tetragonal Sc2GaN3 (I4/mmm); PET-OMAD-S (machine-learned potential); shear modulus (VRH average): 148.5 GPa; Young's modulus (Voigt–Reuss–Hill average): 358.5 GPa; elastic stiffness coefficient c11: 408.7 GPa; elastic stiffness coefficient c12: 58.42 GPa; elastic stiffness coefficient c13: 136.2 GPa; elastic stiffness coefficient c33: 360.3 GPa
monoclinic ordered Ga0.25Al0.75As (P2/m), (100) biaxial strain, ε = +2%; SevenNet-l3i5 (machine-learned potential); strain-induced change in total energy: 3.315 meV/atom; mean in-plane stress (negative in compression): 1.399 GPa
hexagonal BiVC2 (P63mc); SevenNet-0+D3(BJ) (machine-learned potential) (remark: doubtful: it relaxed to a cell whose proportions differ from the given one's by over 8%; without LO-TO splitting); highest optical phonon frequency at Γ: 818 cm-1
InGa2Al3P6 (Pm); r2SCAN meta-GGA; crystal density: 3.393 g cm⁻³; mean NN distance: 2.375 Å; cell parameter a: 6.782 Å; lattice parameter b: 3.917 Å; unit-cell parameter c: 9.601 Å; β angle of the conventional unit cell: 90.01 degrees
monoclinic ordered Ge0.3125Si0.6875 (Pm), (001) biaxial strain, ε = -1%; MACE-MPA-0 (machine-learned potential); strain-induced change in total energy: 2.526 meV/atom; mean in-plane stress (negative in compression): -1.928 GPa
LaYO3 (P3m1), at 7.5 GPa; GW (G0W0@PBE); calculated Eg (direct): 6.034 eV
antifluorite magnesium stannide (Fm-3m); DFT (PBEsol); mean atomic volume: 25.7 Å^3/atom; vs experiment: volume = 25.73 Å³/atom (diffraction)
PtCoB2 (Pmn21), on the lattice of FeCoB2; DFT (PBEsol); density of states within about 0.2 eV of the Fermi energy: 0.536 states/eV per atom
PdCu5Sn6 (P-3m1); PET-OMAD-S (machine-learned potential); shear modulus (VRH average): 34.53 GPa; Young's modulus (Voigt–Reuss–Hill average): 91.66 GPa; elastic stiffness coefficient c11: 121.8 GPa; elastic stiffness coefficient c12: 75.92 GPa; elastic stiffness coefficient c13: 63.00 GPa; elastic stiffness coefficient c33: 149.1 GPa
hexagonal Zr2Mo2C3Si (P63mc), -3% [0001] uniaxial strain; r2SCAN meta-GGA; average transverse strain: 0.942 %
orthorhombic IrCu (Cmmm); TPSS; density of states within about 0.2 eV of the Fermi energy: 0.984 states/eV per atom; average Fermi velocity: 4.205 10⁵ m/s
double perovskite K2LiScF6, at 6 gigapascals; MACE-MPA-0 (machine-learned potential); mean atomic volume: 12.7 Å^3/atom